At the DFT-PBE level, ordered SrZr0.5Ti0.5O3 (#87) shows a unit cell dimension a of 5.682 Å, a c-axis length of 8.157 Å, a crystal density of 5.175 g/cm^3 and an average nearest-neighbor distance of 2.122 Å.
At the DFT-PBE level, ordered Ba0.5Sr0.5ZrO3 (#38) (Amm2 symmetry before relaxation) shows a unit cell dimension a of 8.406 Å, a b-axis lattice constant of 5.946 Å, a c-axis length of 5.957 Å, a crystal density of 5.615 g/cm^3, an average nearest-neighbor distance of 2.238 Å and a smallest separation between any zirconium atom and another atom of 2.075 Å.
According to DFT-r2SCAN, Co3Li4OF8 (#8) has a unit cell dimension a of 9.600 Å, a b-axis lattice constant of 2.821 Å, a c-axis length of 11.29 Å, a crystal density of 4.133 g/cm^3, an average nearest-neighbor distance of 1.991 Å and a cell angle beta (conventional cell) of 101.7 °.
At the DFT-PBE level, Ti2CN (#166) ((0001) in-plane biaxial strain of -1%) shows a unit cell dimension a of 3.005 Å, a c-axis length of 29.92 Å, a crystal density of 5.184 g/cm^3, an average nearest-neighbor distance of 2.122 Å, a shortest N nearest-neighbour distance of 2.119 Å and a longest center-to-vertex distance in the N coordination polyhedron of 2.158 Å.
According to DFT-PBEsol, BaSrHf2O6 (P4/mmm) (-0.8% biaxial strain in the (110) plane) has a unit cell dimension a of 4.120 Å, a c-axis length of 8.183 Å, a crystal density of 8.105 g/cm^3, an average nearest-neighbor distance of 2.213 Å, a shortest O nearest-neighbour distance of 2.020 Å and a longest center-to-vertex distance in the O coordination polyhedron of 2.072 Å.
At the DFT-PBE level, GeSiCSn (#25) shows a unit cell dimension a of 3.271 Å, a b-axis lattice constant of 4.008 Å, a c-axis length of 5.635 Å, a crystal density of 5.203 g/cm^3 and an average nearest-neighbor distance of 2.135 Å.
At the DFT-PBE level, Cd2SeTe (P3m1) (+3% biaxial strain in the (0001) plane) shows a unit cell dimension a of 4.653 Å, a c-axis length of 7.228 Å, a crystal density of 5.285 g/cm^3, an average nearest-neighbor distance of 2.752 Å, a shortest Cd nearest-neighbour distance of 2.688 Å and a longest center-to-vertex distance in the Cd coordination polyhedron of 2.866 Å.
According to PBE+D3(BJ), ordered GaSe0.625S0.375 (#156) has a unit cell dimension a of 3.706 Å, a c-axis length of 31.37 Å, a crystal density of 4.667 g/cm^3 and an average nearest-neighbor distance of 2.421 Å.
At the PBE+U level, Li2Hf2MnF14 (C2/m) shows a unit cell dimension a of 8.742 Å, a b-axis lattice constant of 6.783 Å, a c-axis length of 8.703 Å and a cell angle beta (conventional cell) of 91.10 °.
At the PBE+U level, RhVCa3O6 (#167) shows a unit cell dimension a of 9.287 Å and a c-axis length of 10.79 Å.
According to DFT-PBEsol, zinc-blende indium arsenide (#216) has a unit cell dimension a of 6.088 Å, a crystal density of 5.585 g/cm^3, an average nearest-neighbor distance of 2.636 Å, a shortest As nearest-neighbour distance of 2.636 Å and a longest center-to-vertex distance in the As coordination polyhedron of 2.636 Å. When it is measured, a = 6.059 Å (cubic, 300 K) and the density is 5.67 g/cm³ (zincblende, 300 K).
According to DFT-PBEsol, CuPt-ordered InAlP2 (R3m) (-2.4% biaxial strain in the (0001) plane) has a unit cell dimension a of 3.913 Å, a c-axis length of 19.95 Å, a crystal density of 3.837 g/cm^3, an average nearest-neighbor distance of 2.389 Å, a shortest Al nearest-neighbour distance of 2.350 Å and a longest center-to-vertex distance in the Al coordination polyhedron of 2.383 Å.
According to PBE+U, Fe5AgO8 (#53) has a unit cell dimension a of 6.092 Å, a b-axis lattice constant of 6.125 Å and a c-axis length of 8.597 Å.
According to DFT-r2SCAN, InGa2BAs4 (#6) ((001) in-plane biaxial strain of +2.4%) has a unit cell dimension a of 6.680 Å, a b-axis lattice constant of 3.994 Å, a c-axis length of 6.727 Å, a crystal density of 5.226 g/cm^3, an average nearest-neighbor distance of 2.326 Å and a shortest B nearest-neighbour distance of 2.119 Å.
According to DFT-PBE, ordered In0.5Al0.5As0.875Sb0.125 (#6) has a unit cell dimension a of 8.504 Å, a b-axis lattice constant of 4.256 Å, a c-axis length of 12.01 Å, a crystal density of 4.637 g/cm^3, an average nearest-neighbor distance of 2.547 Å and a cell angle beta (conventional cell) of 90.02 °.
At the DFT-r2SCAN level, IrZr2 (#140) ((001) in-plane biaxial strain of +1%) shows a unit cell dimension a of 6.569 Å, a c-axis length of 5.744 Å, a crystal density of 10.04 g/cm^3, an average nearest-neighbor distance of 2.820 Å, a shortest Zr nearest-neighbour distance of 2.820 Å and a longest center-to-vertex distance in the Zr coordination polyhedron of 3.670 Å. Measurements on unstrained IrZr2 (I4/mcm) find a = 6.51 Å (polycrystal, powder X-ray diffraction).